Computed values

PBE predicts that rhombohedral RuNi<sub>3</sub>Si<sub>8</sub> (space group R-3m, No. 166) has a theoretical density of 5.017 g cm⁻³, a mean nearest-neighbor separation of 2.361 Å, a unit cell dimension a of 3.873 Å, a lattice constant c of 38.36 Å and an average distance from the Ru site to its 8 nearest neighbors of 2.425 Å.
PBE gives cubic BaZrO3 (space group Pm-3m) (+0.8% biaxial strain in the (110) plane) a theoretical density of 6.011 g cm⁻³, a mean nearest-neighbor separation of 2.291 Å, a shortest center-to-vertex distance in the Zr coordination polyhedron of 2.117 Å, a longest Zr–X distance (X = first-shell neighbor) of 2.131 Å and an ε<sub>zz</sub> (z normal to the (110) plane) of -0.533 %. In experiments on unstrained BaZrO3 (Pm-3m), the density is 6.26 g/cm³ (pycnometry).
r2SCAN gives monoclinic HgZn<sub>5</sub>S<sub>6</sub> (space group Pm, No. 6) a theoretical density of 4.854 g cm⁻³, a mean nearest-neighbor separation of 2.345 Å, a unit cell dimension a of 6.714 Å, a lattice parameter b of 3.858 Å, a lattice constant c of 9.509 Å and a conventional unit-cell parameter β of 90.19 degrees.
PBEsol predicts that tetragonal BaPbO<sub>3</sub> has a theoretical density of 8.347 g cm⁻³, a mean nearest-neighbor separation of 2.283 Å, a unit cell dimension a of 5.991 Å, a lattice constant c of 8.702 Å and a shortest Pb nearest-neighbor distance of 2.163 Å. Experimentally, BaPbO3 (perovskite type) has a density of 8.352 g/cm³ (X-ray cell volume).
PBE gives cubic Co<sub>3</sub>Te<sub>4</sub> (space group Fd-3m, No. 227) a theoretical density of 7.748 g cm⁻³, a mean nearest-neighbor separation of 2.464 Å, a unit cell dimension a of 10.56 Å and an average distance from the Te site to its 4 nearest neighbors of 2.529 Å.
PBE gives rhombohedral AgCoAl<sub>3</sub> (space group R3m, No. 160) a theoretical density of 5.373 g cm⁻³, a unit cell dimension a of 2.839 Å and an average distance from the Co site to its 12 nearest neighbors of 2.715 Å.
PBE gives fergusonite LuTaO<sub>4</sub> (space group C2/c, No. 15) a theoretical density of 9.543 g cm⁻³, a mean nearest-neighbor separation of 1.966 Å, a unit cell dimension a of 6.974 Å, a lattice constant c of 5.064 Å and a conventional unit-cell parameter β of 131.0 degrees. In the lab, LuTaO4 (phase not stated) shows a density of 9.75 g/cm³.
PBE gives RhPb (space group P63/mmc) a theoretical density of 12.11 g cm⁻³, a mean nearest-neighbor separation of 2.782 Å, a unit cell dimension a of 4.104 Å, a lattice constant c of 5.829 Å and an average distance from the Pb site to its 6 nearest neighbors of 2.782 Å.
PBE gives orthorhombic ScIrPd (space group Imma, No. 74) a theoretical density of 11.11 g cm⁻³, a mean nearest-neighbor separation of 2.761 Å, a unit cell dimension a of 5.175 Å, a lattice parameter b of 5.275 Å, a lattice constant c of 7.524 Å and an average distance from the Ir site to its 6 nearest neighbors of 2.637 Å.
PBEsol predicts that cubic BaTaO<sub>3</sub> (space group Pm-3m, No. 221) (-1% equibiaxial strain in (001)) has a theoretical density of 9.067 g cm⁻³, a mean nearest-neighbor separation of 2.195 Å, a shortest center-to-vertex distance in the Ta coordination polyhedron of 2.021 Å, a longest Ta–X distance (X = first-shell neighbor) of 2.053 Å and an ε<sub>zz</sub> (z normal to the (001) plane) of 0.569 %.
PBEsol gives monoclinic Sn<sub>2</sub>GeSiN<sub>4</sub> (space group Cm, No. 8) a theoretical density of 6.226 g cm⁻³, a mean nearest-neighbor separation of 1.895 Å, a unit cell dimension a of 9.052 Å, a lattice parameter b of 5.551 Å, a lattice constant c of 5.000 Å and a conventional unit-cell parameter β of 123.2 degrees.
PBEsol gives cubic RhAl<sub>3</sub> (space group Pm-3m, No. 221) a theoretical density of 5.341 g cm⁻³, a mean nearest-neighbor separation of 2.724 Å, a unit cell dimension a of 3.852 Å and an average distance from the Rh site to its 12 nearest neighbors of 2.724 Å.
PBEsol predicts that rutile SnO<sub>2</sub> has a theoretical density of 6.830 g cm⁻³, a mean nearest-neighbor separation of 2.067 Å, a unit cell dimension a of 4.773 Å, a lattice constant c of 3.217 Å and an average distance from the Sn site to its 6 nearest neighbors of 2.071 Å. Experiment gives it a density of 6950 kg/m³ (tetragonal, 293 K) and a = 4.736, c = 3.185 Å (rutile).
PBEsol predicts that wurtzite InP has a theoretical density of 4.770 g cm⁻³, a mean nearest-neighbor separation of 2.543 Å, a unit cell dimension a of 4.149 Å, a lattice constant c of 6.808 Å and an average distance from the P site to its 4 nearest neighbors of 2.545 Å. Measurements on InP (F-43m) find a density of 4.787 g/cm³ (300 K). Measurements on InP (P63mc) find a = 4.142, c = 6.801 Å (nanostructure, X-ray diffraction).
PBEsol gives trigonal VTi<sub>2</sub>C<sub>2</sub>N (space group P-3m1, No. 164) a theoretical density of 5.497 g cm⁻³, a mean nearest-neighbor separation of 2.094 Å, a unit cell dimension a of 2.981 Å, a lattice constant c of 7.248 Å and an average distance from the V site to its 6 nearest neighbors of 2.081 Å.
PBE gives monoclinic Ta<sub>2</sub>NbBiO<sub>10</sub> (space group Pm, No. 6) a theoretical density of 6.564 g cm⁻³, a mean nearest-neighbor separation of 1.932 Å, a unit cell dimension a of 3.960 Å, a lattice parameter b of 3.910 Å, a lattice constant c of 13.46 Å and a conventional unit-cell parameter β of 90.07 degrees.